Calculations on KLaSn2O6 (space group P4/mmm, no. 123) (7.5 GPa) with PBEsol yield a calculated band gap of 2.00 eV.
Calculations on NaLiLa2Hf4O12 (space group P1, no. 1) with HSE06 yield a calculated band gap of 5.45 eV.
Calculations on MgBeSe2 (space group R-3m) with LDA (VWN) yield a calculated band gap of 0.89 eV.
Calculations on w-BN (space group P6_3mc, no. 186) (ε_[0001] = +1%, uniaxial) with HSE06@PBE yield a calculated band gap of 6.56 eV. In the lab, unstrained BN (hexagonal, P63/mmc) shows a band gap of 5.8 eV (298 K).
Calculations on LuGaAl2O6 (space group R3, no. 146) with HSE06@PBE yield a calculated band gap of 5.63 eV.
With GW (G0W0@PBEsol), we obtain for 1T-HfS2 (ε_[1-100] = +1%, uniaxial) a calculated band gap of 1.69 eV. When unstrained HfS2 (P-3m1) is measured, the band gap is 1.7 eV.
With r²SCAN+rVV10, we obtain for TaV4WC6 (space group P-6, no. 174) a calculated band gap of 0.00 eV.
With AM05, we obtain for NaAsF6 (space group Fm-3m) a calculated band gap of 4.67 eV.
Calculations on RbBr (space group Pm-3m, no. 221) (+2% (001) biaxial strain) with r2SCAN yield a calculated band gap of 4.90 eV. In the lab, unstrained RbBr (Fm-3m) shows a band gap of 7.2 eV.
With HSE06@PBE, we obtain for tetragonal spinel LiZnNbO4 a calculated band gap of 4.93 eV.
Calculations on GaAlSb2 (space group R3m, no. 160) (+2% (0001) biaxial strain) with WC yield a calculated band gap of 0.00 eV.
Calculations on MoWRu4Co2 (space group P-6m2, no. 187) with revPBE yield a calculated band gap of 0.00 eV.
Calculations on Ti4ZrN5 (space group Immm, no. 71) with r²SCAN+rVV10 yield a calculated band gap of 0.00 eV.
Calculations on ZrTiO4 (space group I-4m2, no. 119) with PBE0 yield a calculated band gap of 4.43 eV. In the lab, ZrTiO4 (alloy, Pbcn) shows a band gap of 3.65 eV (diffuse reflectance at room temperature).
With LDA, we obtain for PdCo3 (space group Cmmm, no. 65) a calculated band gap of 0.00 eV.
With SCAN, we obtain for Pb3HfTi2O9 (space group P4/mmm, no. 123) a calculated band gap of 2.03 eV.
Calculations on Sn6C5Ge (space group P31m, no. 157) with PBE yield a calculated band gap of 0.00 eV.
With r2SCAN, we obtain for Sr2HfZrO6 (space group I4/m) a calculated band gap of 4.39 eV.
With HSE06@PBE, we obtain for InGaN2 (space group P3m1, no. 156) (+2% (0001) biaxial strain) a calculated band gap of 1.08 eV. As measured, In0.5Ga0.5N (alloy, wurtzite, P63mc) has a band gap of 1.75 eV (film, 295 K, optical absorption).
Calculations on LuNi2Si2 (space group I4/mmm) (on the lattice of HfNi2Si2) with MS2 yield a calculated band gap of 0.00 eV.
Calculations on InGa4As5 (space group I-4, no. 82) with GW (G0W0@PBE) yield a calculated band gap of 0.96 eV. Measurements on Ga0.8In0.2As (alloy, F-43m) find a band gap of 1.13 eV (film, 300 K, direct, epitaxial single crystal on (100) GaAs, n = 1e17 to 1e18 cm-3, electroreflectance).
Calculations on LiBiO3 (space group R-3c) (on the lattice of LiNbO3) with HSE06@PBE yield a calculated band gap of 2.72 eV. As measured, unstrained LiBiO3 (Pccn) has an optical gap of 1.7 eV (diffuse reflectance).
With GW (G0W0@PBE), we obtain for InAlN2 (space group P3m1, no. 156) a calculated band gap of 1.52 eV. Measurements on Al0.5In0.5N (alloy, wurtzite, P63mc) find an optical gap of 2.56 eV (film, sputtered on sapphire, degenerate n-type 10^20-10^21 cm-3, Burstein-Moss shifted).
Calculations on Cs2MnFeS4 (space group Imm2, no. 44) with PBE (remark: not the ground state) yield a calculated band gap of 0.00 eV.